HfTiS2Se2 in Pm, sheet, 1 layer
functional: rMS-RPBEl
electron affinity χ: 5.2 eV

orthorhombic Sr4Fe4O11 in Cmmm
functional: HSEsol
remark: not the ground state
near-Fermi-level density of states (DOS, window half-width ≈ 0.4 eV): 0.003 states/eV per atom
max. atomic spin moment m_s: 4.060 Bohr magnetons
expt.: ordered moment 3.55 μB (for Fe, the largest, as the other Fe site stays paramagnetic)

hexagonal MnS2 in P63mc, free-standing 2D crystal, 2L
functional: r2SCAN+rVV10
electron affinity χ: 5.5 eV

orthorhombic ZnTiO3 in Cmc21
functional: PBEsol
remark: doubtful
directionally averaged hole effective mass (harmonic mean): 1.738 mₑ

trigonal ordered Mg0.25Zn0.75Se0.75Te0.25 in P3m1
functional: r2SCAN
theoretical widest band gap in the vicinity of the Fermi level: 1.107 eV
theoretical E_LUMO − E_HOMO: 1.107 eV

InGa2B2P5 in R3m
functional: PBEsol
frequency of the lowest Γ-point optical mode (negative values denote imaginary frequencies): 49.93 1/cm

trigonal TiSn3NbS10 in P3m1, Va_S^× (site 8 of 10), 45-atom host supercell, chemical potentials taken from the elemental phases
functional: LDA
remark: doubtful: it includes the strain energy of another functional's geometry
E_form: 1.9 eV

Ba2BiSbO6 in C2/m
functional: PBEsol
V/N: 16 A^3/atom
expt.: volume 15.54 Å³/atom (diffraction)